DFT results

crystal, symmetry, case, method, remark, result, experiment
PbCaZr2O6, Cmmm, -, PBE, -, bulk modulus 149 GPa, -
Bi6 Ga1 In5, "P-4m2, no. 115", -1.5% biaxial strain in the (100) plane, PET-OMAD-S (machine-learned potential), -, "energy relative to the unstrained cell 1.468 meV/atom; mean in-plane stress, positive in tension -0.532 GPa", -
Ta, Im-3m, +3.38% shear strain between [110] and [001], PET-OMAD-S (machine-learned potential), -, energy relative to the unstrained cell 2.020 meV/atom; shear stress 1.071 GPa, -
C1 N1 Ta1 Ti1, "Cm, no. 8", -, PET-MAD-S 1.6 (machine-learned potential), -, bulk modulus 254 GPa, -
AuBiH4, Cmmm, -, optB88-vdW, -, volume 13.3 Å³/atom, -
TaWSe4, -, "sheet, +1% uniaxial strain in its plane, at right angles to a shortest lattice vector", PBE, -, lattice constant a 3.398 Å; lattice constant b 5.962 Å; mean distance to the nearest neighbour 2.572 Å; height between the outermost atoms 3.374 Å; shortest distance from Ta to its first shell of neighbours 2.589 Å; longest distance from Ta to its first shell of neighbours 2.619 Å, -
C1 I4 Pb4, "I4/mmm, no. 139", -, PET-MAD-S 1.6 (machine-learned potential), -, energy of formation -0.04 eV/atom, -
As1 Cd2 Cl1, "P3m1, no. 156", at 4.5 GPa, PET-OMat-S (machine-learned potential), without LO-TO splitting, top optical phonon 220 cm-1, -
ScBO3, Pmmn, -, MACE-MPA-0 (machine-learned potential), without LO-TO splitting, top optical phonon 1405 cm-1, -
Fe2 Mo1, "P6_3/mmc, no. 194", -, EAM (force field), -, volume 13.1 Å³/atom, -
Hf2 O8 Ta1 Zr1, "Pmm2, no. 25", +1% biaxial strain in the (001) plane, PBE, -, "energy relative to the unstrained cell 3.655 meV/atom; mean in-plane stress, positive in tension 5.486 GPa", -
Fe1 Ni4 Pt2, "R-3m, no. 166", -, PBEsol, doubtful: it includes the strain energy of another functional's geometry, energy of formation 0.03 eV/atom, -
ordered Al0.75Ga0.25As, "P-43m, no. 215", -0.75% biaxial strain in the (111) plane, PBEsol, doubtful, static permittivity 12.4, -
In2TeSe, P63mc, -, LDA, -, energy of formation -0.37 eV/atom, -
fcc platinum, -, -, optB86b-vdW, -, bulk modulus 268 GPa, bulk modulus = 278 GPa (compressibility)
Hf2N2Se, P-3m1, -, HSE06, -, calculated band gap 1.42 eV, -
ordered Ta0.5Nb0.5C, "Ama2, no. 40", -, PBE, -, density of states within about 0.4 eV of the Fermi level 0.763 states/eV per atom; energy relative to the P-6m2 order with 25% unlike pairs -0.079 meV/atom, -
Sc2MnFeO6, R3, -, PBE, -, density of states within about 0.2 eV of the Fermi level 0.375 states/eV per atom; spin polarisation near the Fermi level -100 %; largest spin moment on one atom 3.466 μB, -
ordered LiCa2Zn0.5Cd0.5, "R-3m, no. 166", -3% biaxial strain in the (0001) plane, PBEsol, -, lattice constant a 5.171 Å; lattice constant c 26.66 Å; density 2.839 g/cm³; mean distance to the nearest neighbour 3.157 Å; shortest distance from Ca to its first shell of neighbours 3.140 Å; longest distance from Ca to its first shell of neighbours 3.722 Å, -
Pb3Ge13, P3m1, +2.25% shear strain between [1-100] and [0001], LAK, doubtful: it includes the strain energy of another functional's geometry, energy relative to the unstrained cell 1.230 meV/atom, -
ordered Zr0.75Hf0.25O2, "Amm2, no. 38", -, r²SCAN, doubtful, hole mass (harmonic mean over directions) 1.554 m_e, -
ordered In0.75Ga0.25P0.5As0.5, "Pm, no. 6", -, PET-OMat-S (machine-learned potential), -, energy of formation -0.23 eV/atom, -
Al3 Pt1, "P4/mmm, no. 123", -, r²SCAN, -, density of states within about 0.2 eV of the Fermi level 0.308 states/eV per atom; mean Fermi velocity 8.796 10⁵ m/s, -
Hf1 O8 Ti2 W1, "Pmmm, no. 47", +1.6% biaxial strain in the (001) plane, PBEsol, -, calculated band gap 0.00 eV, -
LaScO3, P3m1, at 3 GPa, PBEsol, -, volume 13.2 Å³/atom, LaScO3 (Pnma) at ambient pressure: volume = 13.31 Å³/atom (diffraction)
ReSSe, P-6m2, -, r2SCAN+rVV10, -, density of states within about 0.2 eV of the Fermi level 0.804 states/eV per atom, -
NiZnSn8, C222, +1.5% biaxial strain in the (100) plane, PET-MAD-S 1.6 (machine-learned potential), -, volume 24.4 Å³/atom, -
NbW2Mo3, Cmm2, "+3% biaxial strain in the (010) plane, other dimensions held", r2SCAN+rVV10, -, calculated band gap 0.00 eV, -
BaCaZr2O6, Cmmm, -, MACE-MPA-0 (machine-learned potential), -, energy relative to the Imm2 structure 39.76 meV/atom, -
O8 P2 Sr1 V2, "R-3, no. 148", -, PBE+U, -, "calculated gap between filled and empty bands at the mesh's k-points, which can be wider than the band gap (0 if under 0.1 eV) 3.34 eV", -
Bi1 Li1 Se2, "P4mm, no. 99", -, PBE, -, volume 25.8 Å³/atom, -
Sr3ZrTi2O9, P4/mmm, -, MACE-MPA-0 (machine-learned potential), -, lowest optical phonon at the zone centre (negative if imaginary) -212.5 cm⁻¹, -